Simulation summary

compound & symmetry & case & functional & remark & result & measured \\
\hline
Pt$_{3}$BSi$_{8}$P$_{6}$ & #1 & intermediate pair & r²SCAN & - & lattice constant a 8.342 Å; lattice constant b 9.120 Å; lattice constant c 9.485 Å; shortest distance between the two B atoms 3.324 Å & - \\
Al$_{3}$GaIn$_{2}$Sb$_{6}$ & #1 & Ge atom occupying an Al lattice site (site 1 of 2), 1 out of 9 & HSE & doubtful & substitution energy 1.6 eV & - \\
Ti$_{2}$TaO$_{6}$(001) & #136 & 4.5-Å-thick slab & HSE & doubtful: it includes the strain energy of another functional's geometry & surface energy 1.6 J/m2 & - \\
BiSnAu$_{3}$In$_{4}$ & #156 & Pb atom occupying an In lattice site (site 2 of 4), 1 out of 16 & r²SCAN+SOC & - & density of states within about 0.4 eV of the Fermi level 0.339 states/eV per atom & - \\
Mg2Cd2Se3Te & Cm & neutral Cd-on-Mg antisite (site 1 of 2), 32-atom cell, from the pure elements & r²SCAN & - & defect formation energy 1.3 eV & - \\
FeZrScGe$_{2}$ & #12 & - & HSE12s & - & density of states within about 0.4 eV of the Fermi level 0.462 states/eV per atom & - \\
CdS (cadmium sulphide) & #136 & - & MACE-MPA-0 (machine-learned potential) & - & bulk modulus 50 GPa & CdS (P63mc): bulk modulus 62 GPa \\
CuNiYMg & #216 & - & r²SCAN+rVV10 & - & density of states within about 0.4 eV of the Fermi level 0.642 states/eV per atom & - \\
Ga$_{2}$IrCr(110) & #225 & 10.7-Å-thick slab & DFT-LDA & - & net moment 0.8 μB/atom & - \\
Mn$_{4}$CrNb$_{5}$ & #123 & - & PET-OMat-S (machine-learned potential) & - & shear modulus (Hill average) 80.58 GPa; Young's modulus (Hill average) 213.7 GPa; elastic constant C11 371.6 GPa; elastic constant C12 122.5 GPa; elastic constant C13 121.3 GPa; elastic constant C33 369.9 GPa & - \\
Fe$_{9}$Nb$_{2}$La & #12 & Hf atom occupying a Nb lattice site, 1 out of 6 & r²SCAN & doubtful & substitution energy -0.8 eV & - \\
In$_{5}$AgY & #123 & Al atom occupying an In lattice site (12-fold site), 10% Al substitution & HSE & - & density of states within about 0.4 eV of the Fermi level 0.343 states/eV per atom & - \\
AuCuRb$_{2}$Cl$_{6}$(100) & #139 & 7.0-Å-thick slab & r²SCAN & - & electron affinity 5.2 eV & - \\
Hf$_{6}$CN & #163 & - & r²SCAN & - & density of states within about 0.4 eV of the Fermi level 0.667 states/eV per atom & - \\
InCd$_{2}$CuSe$_{4}$(010) & #8 & 10.5-Å-thick slab & vdW-DF2 & - & calculated smallest direct gap 0.388 eV & bulk InCd2CuSe4 (alloy, F-43m): band gap 1.05 eV \\
Ca$_{2}$SrTe$_{3}$ & #71 & - & r²SCAN & - & volume 34 Å³/atom & - \\
Mg2CdHgSe4 & P3m1 & (11-20) surface, 4.3 Å film & HSE & - & calculated smallest direct gap 3.101 eV & - \\
Zn2HfGeO6 & R3 & - & r²SCAN & - & volume 11 Å³/atom & - \\
CoYF$_{5}$ & #15 & S atom occupying a F lattice site (2-fold site), 1 out of 20 & r²SCAN+rVV10 & doubtful: it includes the strain energy of another functional's geometry & substitution energy 4.7 eV & - \\
Ir$_{5}$Mo & #12 & - & r²SCAN+SOC & - & density of states within about 0.2 eV of the Fermi level 0.682 states/eV per atom & - \\
Zn$_{4}$RhIrSi$_{2}$ & - & slab cut parallel to the (11$\bar{2}$0) plane, slab thickness of about 8 Å & vdW-DF-C09 & - & density of states within about 0.2 eV of the Fermi level 0.295 states/eV per atom & - \\
CuPd$_{2}$V(110) & #123 & 7.7-Å-thick slab & DFT-LDA & - & work function 4.8 eV & - \\
ZnNi$_{8}$Ir$_{2}$ & #12 & Pt atom occupying an Ir lattice site, 1 out of 6 & r²SCAN & - & density of states within about 0.4 eV of the Fermi level 1.471 states/eV per atom & - \\
Ni$_{4}$La$_{2}$GeSb$_{3}$ & #115 & - & GGA-PBEsol & - & density of states within about 0.4 eV of the Fermi level 0.532 states/eV per atom & - \\